Within r²SCAN, Mg3Cu2In (P4/mmm) (+1.5% biaxial strain in the (001) plane) (remark: doubtful: the k-mesh, or the interpolation on it, may be too coarse) is found to have an energy relative to the unstrained structure of 2.020 meV/atom and a mean in-plane normal stress in the tension-positive convention of 0.086 GPa.
LiKSe (P4/nmm, #129) was studied in PET-OMat-S+D3(BJ) (machine-learned potential), where its average κ_L at 300 K equals 4.364 W/(m K), its phonon thermal conductivity κ_ph in the plane normal to c at 300 K equals 5.221 W/(m K), its lattice contribution to the c-axis thermal conductivity at 300 K equals 2.651 W/(m K) and its average lattice thermal conductivity of the isotopically pure crystal at 300 K equals 4.626 W/(m K).
Within r²SCAN, Sn2AgYS4 (P2/m, #10) (ε = +2% along [001], all other strain components zero) (remark: doubtful) is found to have an orientationally averaged electronic relative permittivity ε_r,∞ of 10.81 and a polarization-averaged long-wavelength refractive index of 3.288.
Within r²SCAN, Ag2Ga3 (P-3m1) is found to have a volume of 18.7 Å3/atom.
Within rVV10, TaS2 (R-3m) is found to have a volume of 20.3 Å3/atom. Experimentally, TaS2 (Fmm2) has a volume of 35.06 Å³/atom (diffraction).
Within GGA-PBEsol, Sn2Li2AgCsS4 (Cm, #8) is found to have a theoretical minimum direct band gap of 1.675 eV.
Within optB86b-vdW, InAgMg2Se4 (I-42m, #121) is found to have an average electron effective mass of 0.13 mₑ.
Within GGA-PBEsol, VAu3S3Se (R3m, #160) (remark: doubtful) is found to have an average electron effective mass of 0.52 mₑ.